DFT results

[r2SCAN] SrTl2Se2O8 [R-3m]: formation energy = -1.35 eV atom⁻¹
[PBEsol] ordered Sn0.5Si0.5O2 [P312], +3% (0001) biaxial strain: theoretical smallest direct gap = 1.979 eV
[SevenNet-0 (machine-learned potential)] AuCo4NiSn2 [Amm2]: lowest zone-center optical phonon frequency (negative if imaginary) = 56.37 1/cm
[HSE06+D3] BiAsS3 [R3m]: theoretical E_g = 1.34 eV
[HSE06] Hg4ZnSeTe4 [I-4m2]: theoretical smallest direct gap = 0.287 eV
[MACE-MPA-0 (machine-learned potential)] CaB2O4 [I4/m]: formation energy = -2.73 eV atom⁻¹; vs lab value: CaB2O4 (orthorhombic): formation enthalpy -2077 kJ/mol (298 K)
[r2SCAN] LiAgAl2Sn2Se8 [Imm2]: volume = 23.6 Å³ per atom
[BEEF-vdW] Pd3Sn [Fm-3m]: volume = 16.9 Å³ per atom; vs lab value: Pd3Sn (Pm-3m): volume 15.61 Å³/atom (diffraction)
[r2SCAN] PtO2 [Pa-3], +2.4% biaxial strain in the (111) plane: a = 4.987 Å, calculated density = 12.18 g/cm^3, mean distance to the closest neighbouring atom = 2.025 Å, shortest O nearest-neighbour distance = 2.015 Å, longest O–X distance (X = first-shell neighbor) = 2.063 Å, lattice strain perpendicular to the (111) planes = -1.561 %; vs lab value: unstrained PtO2 (P-3m1): density 10.2 g/cm³
[GFN1-xTB (tight binding)] PtCo3Si8 [Cmmm]: volume = 14.6 Å³ per atom
[G0W0+BSE] TlGaF6 [R-3], on the lattice of InGaF6: E_b^exc of the direct-exciton ground state = 0.969 eV, optical gap (lowest bright exciton) = 5.322 eV, refractive index at 589 nm including excitonic effects = 1.642
[PBEsol+DMFT] Zr2MoAg [P4/mmm]: largest persistent d-electron local moment in the paramagnet = 0.097 μB, largest instantaneous d-shell moment m_inst = 1.710 μB, quasiparticle mass enhancement 1/Z = 1.036
[TASK] InAl4PSb4 [I-4], at 1 gigapascals: theoretical E_g = 1.98 eV
[GAM] Mn2CoIn [F-43m], +3.6% (001) biaxial strain: net magnetization = 0.18 μ_B/atom; vs lab value: unstrained Mn2CoIn (F-43m): saturation moment per atom 0.475 μB (polycrystal, 5 K, SQUID)
[PET-OMat-S (machine-learned potential)] Ni9ZnIn2 [P4/mmm]: volume = 12.5 Å³ per atom
[PBEsol] ordered Hf0.25Zr0.75O2 [P-4m2] (remark: doubtful): hole conductivity effective mass (directional harmonic mean) = 1.612 mₑ
[HSE12s] ordered Hf0.5Ti0.5Te2 [P2/c]: mean density of states in a window of roughly ±0.4 eV centred on E_F = 0.230 states/eV per atom
[optPBE-vdW] Li2MoS4 [I-42m]: volume = 25.1 Å³ per atom
[SOGGA] Pt3In [I4/mmm]: C13 = 212.2 GPa, C33 = 288.6 GPa, C44 = 82.39 GPa, Poisson's ratio from the Hill-averaged bulk and shear moduli = 0.378, aggregate compressional wave velocity V_P = 4.153 km/s, v_t (polycrystal) = 1.838 km/s
[PBEsol] Rb2Hg3Ti2S8 [P-1]: hole conductivity effective mass (directional harmonic mean) = 2.738 mₑ, Hill shear modulus = 5.91 GPa, Young's modulus (Voigt–Reuss–Hill average) = 15.94 GPa, Poisson's ratio from the Hill-averaged bulk and shear moduli = 0.349, aggregate compressional wave velocity V_P = 2.322 km/s
[PBEsol] BeRuSi [I4mm]: Hill shear modulus = 175.4 GPa, Young's modulus (Voigt–Reuss–Hill average) = 419.0 GPa, C11 = 419.7 GPa, C12 = 128.6 GPa, C13 = 115.2 GPa, C33 = 504.2 GPa
[PBEsol+D3] GeNH6F [R3m]: theoretical E_g = 4.75 eV
[PBEsol+SOC] InBi2 [P6/mmm]: mean density of states in a window of roughly ±0.2 eV centred on E_F = 0.494 states/eV per atom
[HSE06] Pb3SnCd2S6 [P-3m1]: theoretical E_g = 0.96 eV
[r2SCAN] Ruddlesden–Popper Sr4Cr3O10, +1.6% (001) biaxial strain (remark: not the ground state): theoretical E_g = 0.00 eV
[PBEsol] K2Ge2H4ICl [Pm]: hole conductivity effective mass (directional harmonic mean) = 1.570 mₑ
[PBEsol] InAl3PSb3 [R3m]: volume = 28.3 Å³ per atom
[CHGNet 0.3.0 (machine-learned potential)] Sc3CoPt2 [P4/mmm], +0.75% biaxial strain in the (001) plane: volume = 17.1 Å³ per atom
[r2SCAN] TlAlPo2 [I4/mcm], +3% biaxial strain in the (001) plane: theoretical E_g = 0.41 eV
[r2SCAN] ScWMo4 [C2/m]: a = 10.19 Å, unit cell dimension b = 3.176 Å, lattice parameter c = 6.382 Å, calculated density = 10.39 g/cm^3, mean distance to the closest neighbouring atom = 2.715 Å, conventional unit cell angle β = 108.4 deg
[r2SCAN] Be3Zn4S5Se2 [R3m], +2.25% [1-100]/[0001] shear strain: hole conductivity effective mass (directional harmonic mean) = 0.514 mₑ, strain-induced change in total energy = 0.984 meV atom⁻¹, shear component of the stress tensor = 0.812 GPa
[rev-vdW-DF2] InBiSSe2 [P3m1]: theoretical smallest direct gap = 0.761 eV